{"formula": "MnTa2O6", "sg": "C2/m", "xc": "r2SCAN+rVV10", "cell volume per atom [A^3/atom]": 12.5, "expt.": "MnTa2O6 (Pbcn): volume 11.71 Å³/atom (diffraction)"}